Simulation summary

## NiCuS₂ (space group Cmc2₁)
r²SCAN results
shear elastic modulus: 23 GPa
Young's modulus E: 64 GPa

## NbTa₄Ge₃ (space group I4/mcm)
r²SCAN results
volume: 16.6 Å³/atom

## FeBi₂S₄ (space group Pnma)
r²SCAN results
remark: without LO-TO splitting
highest phonon wavenumber at q = 0 (without LO–TO splitting): 335 cm^-1

## Tl (space group Im-3m), no spin
r²SCAN results
volume: 30.0 Å³/atom
measured: Tl (Im-3m): volume 29.25 Å³/atom (diffraction)

## Bi₄CaS₇ (space group Cm)
the Bethe-Salpeter equation for an X-ray absorption spectrum (on r2SCAN's bands) results
remark: at one of S's 7 sites
σ_abs at the first S K-edge XAS peak (BSE): 0.33 Mb

## Sn₂Zn₂AsP₃ (201̄) surface (space group C2)
r²SCAN results
surface energy per unit area: 0.78 J/m²

## AgScSe2 (space group P212121)
HSE06 results
computed bandgap energy: 1.73 eV

## GaHo₃O₆ (space group Cmc2₁)
r²SCAN results
bulk elastic modulus: 160 GPa

## LuNiAl2 (space group Cmcm)
G0W0@r2SCAN results
inelastic lifetime τ of 2 eV electrons in the G0W0 approximation: 8.6 fs
G₀W₀ IMFP for 2 eV electrons: 3.18 nm
G₀W₀ IMFP for 5 eV electrons: 0.9 nm
hot-hole lifetime at 2 eV (G0W0): 7.8 fs
inelastic mean free path (IMFP) of 2 eV holes from G₀W₀: 1.0 nm

## Sc3SiC3 (space group Cmcm)
r²SCAN results
v_F (rms): 3.61 10⁵ m/s
ω_p,a: 1.76 eV
plasma frequency for light polarized along b: 1.52 eV
plasma frequency along the c axis: 3.72 eV

## Al₂Co₃Fe (space group P4/mmm), u: 0.1, j: 0.0, double counting: fixed, kelvin: 600, wavelength: 365
r2SCAN+DMFT at 600 K with U = 0.1 eV, J = 0 eV and a fixed double counting results
PM-phase bandgap E_g in the DMFT calculation of optical spectra: 0.0 eV
DMFT reflectance at 365 nm: 52 %
optical absorption coefficient α at λ = 365 nm (DMFT): 91.6 per μm
DMFT optical spectral weight below 0.5 eV relative to band theory: 100 %
DMFT-calculated solar-weighted absorptance of the optically smooth metal: 39 %
T_vis of a 10 nm metal film from DMFT: 19 %

## VBa₂Br₆ (space group P2₁/c)
r2SCAN+rVV10 results
Λ_50 at 300 K (phonon BTE, r2SCAN): 19.1 nm
fractional four-phonon contribution to the inverse lifetime of heat-carrying phonons at 300 K from Boltzmann transport theory at the r2SCAN level: 10.7 %